## orthorhombic ThReB₄ (Cmmm), under biaxial strain of +2% in the (001) plane, other dimensions fixed
TPSS results
electronic density of states near the Fermi level (within about 0.4 eV): 0.275 states/eV per atom

## Li3NbS4 (P-43m)
MACE-MPA-0 (machine-learned potential) results
Voigt–Reuss–Hill shear modulus: 8.91 GPa
E_Hill: 22.36 GPa
c11: 39.43 GPa
c12: 3.08 GPa
c44: 5.28 GPa
polycrystalline Poisson's ratio ν (Hill average): 0.255

## tetragonal ordered InSb₀.₅As₀.₅ (P4̄m2)
SevenNet-0 (machine-learned potential) results
Voigt–Reuss–Hill shear modulus: 13.12 GPa
E_Hill: 35.52 GPa
c11: 57.44 GPa
c12: 29.14 GPa
c13: 33.44 GPa
c33: 56.48 GPa

## As2Se3, sheet
DFT-PBE results
enthalpy of formation: -0.11 eV atom⁻¹

## monoclinic Co₃NiSi₈ (C2/m)
DFT-PBE results
electronic density of states near the Fermi level (within about 0.4 eV): 0.282 states/eV per atom

## orthorhombic NaNiO₂ (Cmcm), antiferromagnetic order between adjacent (001) planes
DFT-PBEsol results
volume: 9.8 Å3/atom
measured: NaNiO2 (C2/m): volume = 9.98 Å³/atom (diffraction)

## HgBr₂, 2D slab
PBE+D3(BJ) results
CBM depth below vacuum: 4.40 eV

## orthorhombic ordered Ga₀.₅Al₀.₅As (Pmc2₁)
B3PW91 results
theoretical bandgap energy: 2.17 eV

## monoclinic ordered Sn₀.₅Ge₀.₅S (Cm)
B3PW91 results
remark: doubtful: the step to a band edge, which was taken from another method's bands, may not hold here
theoretical smallest direct gap: 0.167 eV

## rutile-type ZrO2 (P42/mnm)
DFT-r2SCAN results
theoretical smallest direct gap: 4.061 eV
measured: ZrO2 (monoclinic, P21/c): smallest direct gap = 5.3 eV (electron energy loss spectroscopy)

## cubic SiC₇ (P4̄3m)
HSE06@PBE results
theoretical bandgap energy: 3.74 eV

## monoclinic PbGe₃Se₄ (Cm)
DFT-PBEsol results
remark: doubtful: the gap is so narrow that the bands may be crossed or inverted
theoretical smallest direct gap: 0.131 eV

## orthorhombic In₄Se₃ (Pnnm), (001)-plane biaxial strain: +1.2%
PET-OMAD-S (machine-learned potential) results
strain energy: 1.150 meV/atom
average in-plane stress (σxx + σyy)/2 (tensile > 0): 0.578 GPa

## rhombohedral BaAl₂ZrO₆ (R32)
DFT-PBE results
mh* (harmonic average over directions): 1.097 m_e

## trigonal In₂NP (P3m1)
DFT-PBE results
enthalpy of formation: 0.10 eV atom⁻¹

## trigonal SnPb₃C₂Ge₂ (P3m1)
optB88-vdW results
electronic density of states near the Fermi level (within about 0.2 eV): 0.361 states/eV per atom

## rhombohedral AuCu₆ (R3̄m), [0001] axis strained uniaxially by -1.5%
RPBE results
volume: 13.5 Å3/atom

## hexagonal Ta₂NbN₃ (P6̄)
DFT-PBEsol results
remark: without LO-TO splitting
highest-frequency Γ mode without LO–TO splitting: 689 cm-1

## hexagonal NbMoS₄ (P6̄m2)
DFT-r2SCAN results
electronic density of states near the Fermi level (within about 0.2 eV): 0.418 states/eV per atom

## tetragonal ordered Hf₀.₅Zr₀.₅Si (P4/mmm)
PET-MAD-S 1.6 (machine-learned potential) results
enthalpy of formation: -0.65 eV atom⁻¹

## rhombohedral HfMoC₂ (R3̄m)
PET-OMat-S (machine-learned potential) results
volume: 11.3 Å3/atom

## trigonal ordered WS₁.₅Se₀.₅ (P3m1)
PBE+D3(BJ) results
enthalpy of formation: -0.84 eV atom⁻¹

## Sr3NbTi2O9 (P4/mmm), -1.5% biaxial strain in the (001) plane
DFT-PBE results
strain energy: 6.874 meV/atom
average in-plane stress (σxx + σyy)/2 (tensile > 0): -5.811 GPa

## rhombohedral ordered LiTa₀.₅Nb₀.₅Se₃ (R3)
SevenNet-l3i5 (machine-learned potential) results
volume: 22.6 Å3/atom